| Crystal | Symmetry | Case | experimental value | Theory | Remark | Result |
|---|---|---|---|---|---|---|
| alpha-B | - | uniaxial strain ∥ [1-100]: -1.5% | unstrained B (phase not stated): band gap = 1.58 eV (300 K) | PBE0@PBE | - | calculated band gap 2.44 eV |
| HfSSe | - | 2D sheet | - | PBEsol | - | EA 5.08 eV |
| Na6PBi | P-6m2 | (0001) in-plane biaxial strain of +2.25% | - | PBEsol | - | E_strained − E_unstrained 3.892 meV/atom; average in-plane stress (tensile positive) 1.182 GPa |
| CaSeO4 | P6222 | - | CaSeO4 (phase not stated): formation enthalpy = -265.25 kcal/mol (298 K) | MACE-MPA-0 (machine-learned potential) | - | formation enthalpy -1.82 eV per atom |
| AgSe | Fm-3m | - | - | WC | - | DOS within ~0.4 eV of EF 0.475 states/eV per atom |
| Ni2CeB2C | I4/mmm | - | - | rSCAN | - | DOS within ~0.2 eV of EF 0.896 states/eV per atom |
| Ga2Co6Mn3Ge | P-3m1 | uniaxial strain ∥ [11-20]: -1.5% | - | MACE-MPA-0 (machine-learned potential) | - | E_strained − E_unstrained 1.953 meV/atom; axial stress under uniaxial loading (tensile positive) -3.465 GPa |
| MnO | I-4m2 | (001) in-plane biaxial strain of -1.5% | unstrained MnO (Fm-3m): volume = 10.97 Å³/atom (diffraction) | rigid-ion Morse (force field) | - | average volume per atom 14.0 Å3/atom |
| Pt2TaSe4Te2 | C2/m | - | - | LDA | - | formation enthalpy -0.29 eV per atom |
| Ga2YN3 | P-3m1 | - | - | PBEsol | doubtful | hole eff. mass (directional harmonic avg.) 0.679 m_e |
| CoCdF4 | Cmmm | ferromagnetic | - | rSCAN | - | maximum local spin moment 2.761 μB |
| ilmenite-type SnMgO3 | - | - | - | r2SCAN | - | hole eff. mass (directional harmonic avg.) 1.833 m_e |
| Ag2CoGeO4 | Pc | - | - | PBE+U | - | maximum local spin moment 2.690 μB |
| Li6O2ClBr | P4/mmm | - | - | MACE-MPA-0 (machine-learned potential) | - | elastic stiffness coefficient c44 46.33 GPa; Poisson's ratio from the Hill-averaged bulk and shear moduli 0.218; polycrystalline P-wave velocity 6.609 km s⁻¹; aggregate shear-wave velocity VS 3.968 km s⁻¹; Debye temperature from elastic wave velocities 564.4 K |
| fluorite-type CoSi2 | - | biaxially strained by +1.5% in the (001) plane, cell otherwise fixed | - | GFN1-xTB (tight binding) | without LO-TO splitting | highest optical phonon frequency at Γ 311 cm^-1 |
| wurtzite AlN | - | (0001) in-plane biaxial strain of -0.8% | - | LDA | - | E_strained − E_unstrained 2.222 meV/atom; average in-plane stress (tensile positive) -3.915 GPa |